Computed values

In experiments on GaP (F-43m) at ambient pressure, the volume is 20.24 Å³/atom (diffraction). GFN1-xTB (tight binding) gives hexagonal GaP in No. 186 (at 10 GPa) a cell volume per atom of 20.2 A^3/atom.

LDA gives a nanosheet of WMoTe4 (+1.6% biaxial strain in its plane) (remark: without LO-TO splitting) a highest-frequency Γ mode without LO–TO splitting of 289 1/cm.

GGA-PBEsol predicts that orthorhombic MnCoPt6 in No. 25 has a density ρ of 18.59 g/cm^3, a mean nearest-neighbor separation of 2.689 Å, a lattice constant a of 4.464 Å, a unit-cell edge length b of 5.425 Å, a c-axis lattice parameter of 4.739 Å and a Pt-site bond length averaged over the 12 nearest neighbours of 2.728 Å.

MACE-MPA-0 (machine-learned potential) predicts that rhombohedral RuNbN2 in No. 166 has a cell volume per atom of 10.4 A^3/atom.

As measured, BP (F-43m) has a volume of 11.68 Å³/atom (diffraction). CHGNet 0.3.0 (machine-learned potential) gives c-BP a cell volume per atom of 11.7 A^3/atom.

SevenNet-0+D3(BJ) (machine-learned potential) predicts that orthorhombic Cu2InGaO4 in No. 51 (+1.5% uniaxial strain along [001]) has a cell volume per atom of 12.6 A^3/atom.

GGA-PBEsol predicts that ZnSnO3 in Pca21 has a density ρ of 6.933 g/cm^3, a mean nearest-neighbor separation of 2.019 Å, a lattice constant a of 5.264 Å, a unit-cell edge length b of 8.028 Å, a c-axis lattice parameter of 5.262 Å and a Zn-site bond length averaged over the 5 nearest neighbours of 2.111 Å.

MACE-MPA-0 (machine-learned potential) predicts that monoclinic In5AlPSb5 in No. 8 has an enthalpy of formation of -0.13 eV per atom.